DFT results

SrSnO3 (Cmcm, #63) | HSE06 | calculated band gap: 4.19 eV; vs measured: SrSnO3 (Pnma): band gap 3.88 eV (powder, optical absorption edge)
VWSe2Te2 (P3m1, #156) | PBEsol+SOC | net magnetic moment: 0.14 μB/atom
Y6CrIn2N3 (C2/m) | HSE06 | net magnetic moment: 0.43 μB/atom
Li2TiO3 (Imm2, #44) | r2SCAN | hole mass (harmonic mean over directions): 1.435 m_e
BaO (P6_3/mmc, #194), at 4 GPa | rigid-ion Morse (force field) | volume: 23.9 Å³/atom
CsLi2Sb (Amm2) | WC (remark: doubtful) | hole mass (harmonic mean over directions): 0.366 m_e
LaAgZnGa2 (I-4m2, #119) | LDA | volume: 19.1 Å³/atom
Fe2Ga2S5 (P-3m1) | rMS-RPBEl (remark: not the ground state) | largest spin moment on one atom: 3.519 μB
La2Ag3AuSi4 (C222, #21), at 1.5 GPa | r2SCAN | longest distance from Au to its first shell of neighbours: 2.584 Å | change in volume: -1.402 %
RuSi (Pnma, #62) | HSEsol | calculated band gap: 0.00 eV; vs measured: RuSi (P213): band gap 0.26 eV (electrical transport)
Sb3AsO4F4 (P1) | r2SCAN+D3(BJ) | lowest optical phonon at the zone centre (negative if imaginary): 64.63 cm⁻¹
K4BeBi2 (R-3m, #166) | PBEsol (remark: doubtful) | static dielectric constant: 9.1